Calculated properties

Co3Pd2Ni3 in P3m1, trigonal / EAM (force field) / volume: 12 Å³/atom
MgGaBSe2STe in P1, triclinic / DFT (PBEsol) / volume: 23 Å³/atom
Ni5In2 in Cccm, orthorhombic / PET-OMat-S (machine-learned potential) / volume: 14 Å³/atom
C5H5N3S in P-1, triclinic / HSE06+D3 / volume: 11 Å³/atom
MgCd2Zn4Te7 in R3m, rhombohedral / r2SCAN meta-GGA / volume: 31 Å³/atom
PtAgRu6 in P2/m / MACE-MPA-0 (machine-learned potential) / volume: 14 Å³/atom
Fe3Co3PdNi5 in Pmm2, orthorhombic, at 8 GPa / PET-OMat-S (machine-learned potential) / volume: 11 Å³/atom
Cs5AuO2Se in P4/mmm, tetragonal / MACE-MPA-0 (machine-learned potential) / volume: 39 Å³/atom
TaNi3 in Pmmn, -1.5% biaxial strain in the (001) plane / r2SCAN meta-GGA / volume: 12 Å³/atom [experiment: unstrained TaNi3 (Pmmn): volume 12.34 Å³/atom (diffraction)]
Cs3KRb2O6 in Imm2 / SevenNet-l3i5 (machine-learned potential) / volume: 25 Å³/atom
C7H6N2S8 in C2, monoclinic / r2SCAN+D3(BJ) / volume: 14 Å³/atom
Zr3Pt2Si4 in C2/m, +1.5% biaxial strain in the (010) plane / BLYP / volume: 18 Å³/atom
LaAlBi2 in P6/mmm, hexagonal / r2SCAN meta-GGA / volume: 30 Å³/atom
WCo4Al5 in P4/mmm, tetragonal / HSE06 hybrid DFT (remark: doubtful) / volume: 12 Å³/atom
Fe8GaN4 in I4/m, tetragonal / MACE-MPA-0 (machine-learned potential) / volume: 10 Å³/atom
Mn5Fe2Pd7 in P4/mmm, tetragonal / r2SCAN meta-GGA (remark: not the ground state) / volume: 15 Å³/atom
ordered In0.8Al0.1Ga0.1As in Cm, monoclinic, -2% uniaxial strain along [010] / r2SCAN meta-GGA / volume: 27 Å³/atom
In2Se (indium(I) selenide) in C2/m, monoclinic / PET-OMAD-S (machine-learned potential) / volume: 26 Å³/atom
chalcopyrite BeCN2 / DFT (PBEsol) / volume: 6 Å³/atom
InGa6Sb5As2 in R3m, rhombohedral, -1.5% biaxial strain in the (0001) plane / SevenNet-0 (machine-learned potential) / volume: 29 Å³/atom
Ca6SnSiO2 in Fm-3m / DFT (PBEsol) / volume: 21 Å³/atom
Mn2Ge in P6_3/mmc, hexagonal / CHGNet 0.3.0 (machine-learned potential) / volume: 13 Å³/atom
CrPt12 in Im-3, cubic / DFT (PBEsol) (remark: not the ground state) / volume: 15 Å³/atom
ordered Mg0.5Zn0.5PbS2 in I-4, tetragonal / PET-OMat-S (machine-learned potential) (remark: doubtful: it relaxed to a cell whose proportions differ from the given one's by over 8%) / volume: 28 Å³/atom